First-principles data

SnVS2Se2 [P-3m1]
functional: DFT-LDA
remark: doubtful
magnetocrystalline anisotropy (positive for an easy axis): -0.029 meV/atom

LaSb [P4/mmm]
functional: DFT (PBEsol)
volume: 29.0 Å³/atom
experiment: LaSb (Fm-3m): volume = 34.17 Å³/atom (diffraction)

SnSeO [P3$_{1}$]
functional: PET-MAD-S 1.6 (machine-learned potential)
elastic constant C44: 17.42 GPa
Poisson's ratio (Hill average): 0.275
longitudinal speed of sound in a polycrystal: 2.877 km/s
transverse speed of sound in a polycrystal: 1.604 km/s
elastic Debye temperature: 181.2 K

Co$_{5}$Cu [P2/m]
functional: DFT (PBEsol)
density of states within about 0.2 eV of the Fermi level: 1.060 states/eV per atom
spin polarisation near the Fermi level: -69.69 %
largest spin moment on one atom: 1.602 μB

Mg$_{2}$MoInO$_{6}$ [R3], (0001) in-plane biaxial strain of -1%
functional: CAM-B3LYP
largest spin moment on one atom: 0.888 μB

MgLaScO$_{4}$ [Aem2]
functional: DFT (r2SCAN)
remark: doubtful
hole mass (harmonic mean over directions): 2.157 m_e

MgAl2Se4 [P-42m], P222 order
functional: hybrid DFT (HSE06)
energy relative to the P-42m order: -0.058 meV/atom

ZnSn4Se5 [R-3m]
functional: DFT (PBEsol)
volume: 24.7 Å³/atom

Pb$_{3}$ZnS$_{4}$ [P4/mmm]
functional: B3PW91
theoretical smallest direct gap: 1.256 eV

Mg2Ta2O7 [C2/m]
functional: hybrid DFT (HSE06)
volume: 13.6 Å³/atom

RbNdO$_{2}$ [R$\bar{3}$m]
functional: SevenNet-l3i5 (machine-learned potential)
volume: 19.3 Å³/atom
experiment: volume = 18.70 Å³/atom (diffraction)

CrRu$_{2}$Rh$_{6}$ [C2/m], biaxially strained by +2.4% in the (001) plane, cell otherwise fixed
functional: MS-PBEl
density of states within about 0.2 eV of the Fermi level: 1.131 states/eV per atom

AuCd$_{4}$ [I4/mmm]
functional: HSE12s
remark: doubtful: it relaxed to a cell whose proportions differ from the given one's by over 8%
density of states within about 0.2 eV of the Fermi level: 0.292 states/eV per atom

NbCr2InB4 [Pmmm]
functional: DFT (PBEsol)
lowest optical phonon at the zone centre (negative if imaginary): 90.85 cm⁻¹

TiRhCu$_{2}$ [I4/mmm], +1.5% strain applied along the [100] axis
functional: MACE-MPA-0 (machine-learned potential)
energy relative to the unstrained cell: 0.801 meV/atom
uniaxial stress, positive in tension: 1.313 GPa

MgCd3Te4 [P-4m2]
functional: DFT (r2SCAN)
elastic constant C13: 34.27 GPa
elastic constant C33: 50.46 GPa
elastic constant C44: 19.60 GPa
Poisson's ratio (Hill average): 0.343
longitudinal speed of sound in a polycrystal: 3.359 km/s
transverse speed of sound in a polycrystal: 1.641 km/s

La$_{3}$CuPbSe$_{7}$ [P6$_{3}$]
functional: DFT (PBEsol)
volume: 25.6 Å³/atom

C$_{7}$H$_{5}$Br$_{2}$NO$_{2}$ [P$\bar{1}$]
functional: DFT-LDA
remark: doubtful
electron effective mass: 6.19 m_e

OsCl4 [Cmmm]
functional: PBEsol+SOC
magnetic moment: 0.00 μB/atom

Ge [P6/mmm]
functional: SOGGA
density of states within about 0.2 eV of the Fermi level: 0.397 states/eV per atom
mean Fermi velocity: 15.38 10⁵ m/s

NaCrHfTe4 [Cm], spins alternating (110) planes
functional: DFT (r2SCAN)
magnetic moment: 0.00 μB/atom

Mn2Al [I4/mmm], +1% biaxial strain in the (110) plane
functional: DFT (r2SCAN)
volume: 11.4 Å³/atom

HgCd$_{4}$Se$_{5}$ [I$\bar{4}$]
functional: evGW0@r2SCAN
theoretical band gap: 1.07 eV

HgSbAs [P3m1]
functional: DFT (PBEsol)
volume: 25.0 Å³/atom

AgIn$_{8}$Bi$_{2}$ [C2/m], (100) in-plane biaxial strain of -3.6%
functional: DFT (PBEsol)
remark: doubtful
energy relative to the unstrained cell: 3.039 meV/atom

KZnCoH$_{6}$ [P312]
functional: HSEsol
theoretical smallest direct gap: 4.007 eV
hole mass (harmonic mean over directions): 0.690 m_e

La$_{2}$SiBr$_{2}$ [P$\bar{3}$m1]
functional: GW (G0W0@HSE06)
theoretical band gap: 0.71 eV

YIr$_{2}$B$_{2}$ [Fddd]
functional: DFT (PBEsol)
theoretical band gap: 0.00 eV

RuCu$_{3}$Al [I4mm]
functional: DFT (PBEsol)
theoretical band gap: 0.00 eV

CS$_{2}$ [Cmce], (001) in-plane biaxial strain of -0.8%
functional: HLE16
theoretical band gap: 3.75 eV

Ge$_{10}$SiC [Cm], external pressure of 4 GPa
functional: PET-OMAD-S (machine-learned potential)
volume: 19.5 Å³/atom

CuCrSnSe$_{4}$ [Imma]
functional: DFT (r2SCAN)
density: 5.905 g/cm³
mean distance to the nearest neighbour: 2.480 Å
lattice constant a: 7.539 Å
lattice constant b: 7.667 Å
lattice constant c: 10.71 Å
mean distance from the Cr site to its 6 nearest neighbours: 2.570 Å
experiment: CuCrSnSe4 (cubic, Fd-3m): density = 5.94 g/cm³ (experimental density)